Simulation summary

rMS-RPBEl predicts that HfSeTe in P3m1, no. 156 (at p = 4.5 GPa) has a DOS near EF (about ±0.2 eV) of 0.226 states/eV per atom and a mean Fermi velocity ⟨vF⟩ of 4.213 10⁵ m/s.
r²SCAN gives BaScO3 in Pm-3m, no. 221 a resistivity ρ at 300 K of 44 μΩ-cm.
HSE06 predicts that K2TeBr3Cl3 in Cm, no. 8 (remark: doubtful) has an electron effective mass of 0.77 mₑ.
AM05 predicts that Ti4MoCu3 in P4/mmm, no. 123 has a calculated Eg of 0.0 eV.
r²SCAN gives BaCa2Sr3F6 in C2/m, no. 12 a mean Ba–neighbor distance (6 nearest neighbors) of 2.685 angstrom and a mean Ca–neighbor distance (6 nearest neighbors) of 2.450 angstrom.
PBEsol gives KNa4Br5 in R-3m (on the lattice of KNa4Cl5) (remark: without LO-TO splitting) a highest phonon wavenumber at q = 0 (without LO–TO splitting) of 235 1/cm.
HSE06 gives SrLaAg2Ga2 in P-3m1 a C33 of 52.84 GPa, a C44 of 15.65 GPa, a Poisson's ratio (Voigt–Reuss–Hill average) of 0.317, an aggregate compressional wave velocity VP of 3.325 km s⁻¹, a polycrystalline transverse sound velocity of 1.722 km s⁻¹ and a Debye temperature (elastic) of 194.9 K.
MACE-MPA-0 (machine-learned potential) gives AlYO3 in P21/m, no. 11 a lowest optical-branch frequency at the BZ center (negative for an imaginary mode) of -275.5 1/cm.
MS0 gives HfNb3N4 in Pmm2, no. 25 a DOS near EF (about ±0.2 eV) of 0.362 states/eV per atom.
HSE06 predicts that ZrS in P4/nmm (+1.6% biaxial strain in the (110) plane, other dimensions held) has a DOS near EF (about ±0.2 eV) of 0.563 states/eV per atom.
r²SCAN gives TiTaWAl in F-43m, no. 216 (remark: doubtful: the average over energy may be far from the value at the Fermi level itself, and can even change the other way) a DOS near EF (about ±0.2 eV) of 0.313 states/eV per atom.
r2SCAN0 gives YBiO4 in P2/c, no. 13 a calculated Eg of 3.2 eV.
PBEsol gives NiPdGaAl in F-43m, no. 216 a lowest optical-branch frequency at the BZ center (negative for an imaginary mode) of 128.4 1/cm, a λe-ph of 0.570 and a 300 K electron mean free path of 8.620 nm.
r2SCAN+D3(BJ) gives NaMg2AlS4 in I-42m, no. 121 ((100) in-plane biaxial strain of +2.4%) (remark: without LO-TO splitting) a highest phonon wavenumber at q = 0 (without LO–TO splitting) of 441 1/cm.
rev-vdW-DF2 predicts that Li4Ag3AuS4 in C2/m (remark: doubtful) has an electron effective mass of 0.50 mₑ.
HISS+SOC predicts that Pt3Rh in Cmmm, no. 65 has a DOS near EF (about ±0.2 eV) of 0.968 states/eV per atom and a mean Fermi velocity ⟨vF⟩ of 3.826 10⁵ m/s.
PET-OMAD-S+D3(BJ) (machine-learned potential) gives LiBa4CuC2O10 in I-42m, no. 121 (+1.5% axial strain in the [100] direction) (remark: without LO-TO splitting) a highest phonon wavenumber at q = 0 (without LO–TO splitting) of 1429 1/cm.
PET-OMat-S (machine-learned potential) gives 10H-SiC in P3m1 (+1% biaxial strain in the (10-10) plane, other dimensions held) an E(ε) − E(0) of 3.574 meV/atom and a mean in-plane stress σ∥ (positive = tensile) of 5.317 GPa.
HSE06+D3(BJ) predicts that ZrTiS4Br3Cl in P1, no. 1 has a volume of 23 Å³ per atom.
B1WC gives chalcopyrite AgAlSe2 in I-42d (+2% uniaxial strain along [001]) a volume of 24 Å³ per atom. Experimentally, unstrained AgAlSe2 (I-42d) has a volume of 23.83 Å³/atom (diffraction).
PET-OMat-S (machine-learned potential) gives Ta3Mo2 in R-3m, no. 166 a Hill shear modulus of 69.31 GPa, a VRH Young's modulus of 188.0 GPa, a C11 of 303.9 GPa, a C12 of 175.4 GPa, a C13 of 177.3 GPa and a C33 of 292.3 GPa.
HSE06 gives Cd3ZnS3Te in P3m1, no. 156 ((0001) biaxial strain, ε∥ = +3%, ε⊥ = 0) a calculated Eg of 0.7 eV.
r²SCAN predicts that GaB2NAs2 in P3m1 has a volume of 13 Å³ per atom.
HSE06 gives BaZnTe2O7 in Ama2, no. 40 ((001) in-plane biaxial strain of -1%) (remark: without LO-TO splitting) a highest phonon wavenumber at q = 0 (without LO–TO splitting) of 820 1/cm.